{"formula": "BaLaAu2Sn2", "sg": "P-3m1", "case": "uniaxially strained by +0.5% along [0001]", "xc": "DFT (r2SCAN)", "density of states N(E) averaged over approximately EF ± 0.2 eV [states/eV per atom]": 0.613, "total energy per atom referenced to zero strain [meV atom⁻¹]": 0.158, "σ_uniaxial (tensile > 0) [GPa]": 0.191}
{"formula": "SnSi4C", "sg": "Imm2", "xc": "hybrid DFT (HSE06)", "density of states N(E) averaged over approximately EF ± 0.2 eV [states/eV per atom]": 0.047, "G_Hill [GPa]": 67.36, "aggregate Young's modulus Y (VRH) [GPa]": 166.8, "VRH Poisson's ratio": 0.238, "empirically predicted hardness HV [GPa]": 10.17, "longitudinal sound speed in the polycrystalline material [km s⁻¹]": 7.327}
{"formula": "LaSc2InN", "sg": "P4/mmm", "xc": "DFT-PBEsol", "density of states N(E) averaged over approximately EF ± 0.2 eV [states/eV per atom]": 0.535, "G_Hill [GPa]": 57.77, "aggregate Young's modulus Y (VRH) [GPa]": 143.5, "second-order elastic constant C11 [GPa]": 164.0, "second-order elastic constant C12 [GPa]": 80.59, "second-order elastic constant C13 [GPa]": 36.62}
{"formula": "Sr2Mg2HfScAu4", "sg": "C222", "xc": "hybrid DFT (HSE06)", "density of states N(E) averaged over approximately EF ± 0.2 eV [states/eV per atom]": 0.730, "G_Hill [GPa]": 17.77, "aggregate Young's modulus Y (VRH) [GPa]": 48.55, "VRH Poisson's ratio": 0.366, "longitudinal sound speed in the polycrystalline material [km s⁻¹]": 3.179, "transverse sound velocity vt of the polycrystalline aggregate [km s⁻¹]": 1.461}
{"formula": "HgSnSe", "sg": "Cmme", "case": "pressure: 6 GPa", "xc": "r2SCAN+SOC", "density of states N(E) averaged over approximately EF ± 0.2 eV [states/eV per atom]": 0.137}
{"formula": "Sc6Sn2N", "sg": "P-3m1", "xc": "hybrid DFT (HSE06)", "density of states N(E) averaged over approximately EF ± 0.2 eV [states/eV per atom]": 0.957}
{"formula": "CaZnGa2Al", "sg": "I-4m2", "xc": "BEEF-vdW", "density of states N(E) averaged over approximately EF ± 0.2 eV [states/eV per atom]": 0.221, "G_Hill [GPa]": 41.60, "aggregate Young's modulus Y (VRH) [GPa]": 99.71, "second-order elastic constant C11 [GPa]": 108.5, "second-order elastic constant C12 [GPa]": 21.20, "second-order elastic constant C13 [GPa]": 26.75}
{"formula": "SrCu4P2", "sg": "R-3m", "xc": "MS0", "density of states N(E) averaged over approximately EF ± 0.2 eV [states/eV per atom]": 0.230}
{"formula": "MgYZn2Al", "sg": "I-4m2", "xc": "DFT (r2SCAN)", "density of states N(E) averaged over approximately EF ± 0.2 eV [states/eV per atom]": 0.396}
{"formula": "Ni2In", "sg": "Fd-3m", "xc": "DFT (r2SCAN)", "density of states N(E) averaged over approximately EF ± 0.2 eV [states/eV per atom]": 1.199}
{"formula": "Zr4V2C3", "sg": "P31m", "case": "constrained to the Nb4V2C3 lattice", "xc": "SCAN", "density of states N(E) averaged over approximately EF ± 0.2 eV [states/eV per atom]": 0.692}
{"formula": "LaCu2Ag3", "sg": "P6/mmm", "xc": "DFT (r2SCAN)", "density of states N(E) averaged over approximately EF ± 0.2 eV [states/eV per atom]": 0.656, "ħω_p (directional average) [eV]": 4.872, "intraband plasma frequency ωp (E ∥ ab) [eV]": 3.772, "ωp ∥ c [eV]": 6.539, "orientation-averaged ρλ product [10⁻¹⁶ Ω m²]": 12.07, "ab-plane ρ × λ [10⁻¹⁶ Ω m²]": 17.50}
{"formula": "TiRh7", "sg": "Fm-3m", "case": "+1% biaxial strain in the (001) plane", "xc": "HSEsol", "density of states N(E) averaged over approximately EF ± 0.2 eV [states/eV per atom]": 0.804, "total energy per atom referenced to zero strain [meV atom⁻¹]": 3.941, "average in-plane stress (tensile positive) [GPa]": 4.609}
{"formula": "TaNiSi", "sg": "P-6m2", "xc": "DFT (r2SCAN)", "density of states N(E) averaged over approximately EF ± 0.2 eV [states/eV per atom]": 0.448, "average electron speed at the Fermi level [10⁵ m/s]": 2.872}
{"formula": "ZnBiTe", "sg": "Pmn21", "xc": "r2SCAN+rVV10", "remark": "doubtful", "density of states N(E) averaged over approximately EF ± 0.2 eV [states/eV per atom]": 0.340}
{"formula": "CeAu2In", "sg": "Fm-3m", "xc": "hybrid DFT (HSE06)", "density of states N(E) averaged over approximately EF ± 0.2 eV [states/eV per atom]": 0.323, "DOS spin polarization near EF [%]": -3.69, "maximum local spin moment [μ_B]": 0.957}
{"formula": "Cu2CdPbS2Se2", "sg": "C2", "xc": "DFT-PBEsol", "density of states N(E) averaged over approximately EF ± 0.2 eV [states/eV per atom]": 0.261}
{"formula": "W2GaP", "sg": "P4mm", "xc": "DFT-PBEsol", "density of states N(E) averaged over approximately EF ± 0.2 eV [states/eV per atom]": 0.271, "average electron speed at the Fermi level [10⁵ m/s]": 3.961, "G_Hill [GPa]": 143.2, "aggregate Young's modulus Y (VRH) [GPa]": 344.3, "second-order elastic constant C11 [GPa]": 370.3, "second-order elastic constant C12 [GPa]": 139.6}
{"formula": "1T-palladium diselenide", "case": "uniaxially strained by -1% along [0001]", "xc": "SCAN", "density of states N(E) averaged over approximately EF ± 0.2 eV [states/eV per atom]": 0.363, "average electron speed at the Fermi level [10⁵ m/s]": 5.046}
{"formula": "NbCu3", "sg": "Pm-3m", "xc": "DFT (r2SCAN)", "density of states N(E) averaged over approximately EF ± 0.2 eV [states/eV per atom]": 1.646, "average electron speed at the Fermi level [10⁵ m/s]": 2.124}
{"formula": "TaMoB2", "sg": "Amm2", "xc": "DFT-PBEsol", "density of states N(E) averaged over approximately EF ± 0.2 eV [states/eV per atom]": 0.375, "average electron speed at the Fermi level [10⁵ m/s]": 5.654, "ħω_p (directional average) [eV]": 5.952, "orientation-averaged ρλ product [10⁻¹⁶ Ω m²]": 9.224}
{"formula": "EuLaZn3In", "sg": "P3m1", "xc": "LDA (VWN)", "density of states N(E) averaged over approximately EF ± 0.2 eV [states/eV per atom]": 1.177, "DOS spin polarization near EF [%]": 27.60, "maximum local spin moment [μ_B]": 6.697}
{"formula": "LaCu2Si3", "sg": "P6/mmm", "xc": "DFT (LDA)", "density of states N(E) averaged over approximately EF ± 0.2 eV [states/eV per atom]": 0.292}
{"formula": "silver indium telluride", "sg": "R3m", "xc": "PBEsol+D3(BJ)", "density of states N(E) averaged over approximately EF ± 0.2 eV [states/eV per atom]": 0.171, "average electron speed at the Fermi level [10⁵ m/s]": 3.782}
{"formula": "Cu3Zn2Sb", "sg": "P-3m1", "xc": "DFT-PBEsol", "density of states N(E) averaged over approximately EF ± 0.2 eV [states/eV per atom]": 0.315, "second-order elastic constant C11 [GPa]": 168.9, "second-order elastic constant C12 [GPa]": 88.15, "second-order elastic constant C13 [GPa]": 84.76, "second-order elastic constant C33 [GPa]": 96.78, "second-order elastic constant C44 [GPa]": -2.43}
{"formula": "SrAuAs", "sg": "P-6m2", "case": "constrained to the SrAuP lattice", "xc": "BEEF-vdW", "density of states N(E) averaged over approximately EF ± 0.2 eV [states/eV per atom]": 0.178}
{"formula": "L12-ordered CoPd3", "observed": "CoPd3 (alloy, Fm-3m): ordered moment 2 μB (for Co, neutron diffuse scattering)", "xc": "r2SCAN+rVV10", "density of states N(E) averaged over approximately EF ± 0.2 eV [states/eV per atom]": 1.483, "DOS spin polarization near EF [%]": -79.64, "maximum local spin moment [μ_B]": 2.246}
{"formula": "tungsten diboride", "sg": "R-3m", "xc": "vdW-DF-cx", "density of states N(E) averaged over approximately EF ± 0.2 eV [states/eV per atom]": 0.298}
{"formula": "NbTa2Mo", "sg": "Fm-3m", "xc": "DFT (r2SCAN)", "density of states N(E) averaged over approximately EF ± 0.2 eV [states/eV per atom]": 1.070, "average electron speed at the Fermi level [10⁵ m/s]": 6.032, "ħω_p (directional average) [eV]": 8.374, "orientation-averaged ρλ product [10⁻¹⁶ Ω m²]": 4.965}
{"formula": "Cu2ZnSnSeTe3", "sg": "Cm", "case": "+3% biaxial strain in the (001) plane", "xc": "r2SCAN+SOC", "density of states N(E) averaged over approximately EF ± 0.2 eV [states/eV per atom]": 0.056}
{"formula": "BaZnCu", "sg": "P-6m2", "case": "constrained to the BaAuCu lattice", "xc": "vdW-DF2", "density of states N(E) averaged over approximately EF ± 0.2 eV [states/eV per atom]": 0.734, "average electron speed at the Fermi level [10⁵ m/s]": 4.844}
{"formula": "MgNbCu4", "sg": "F-43m", "xc": "DFT-PBEsol", "density of states N(E) averaged over approximately EF ± 0.2 eV [states/eV per atom]": 0.807}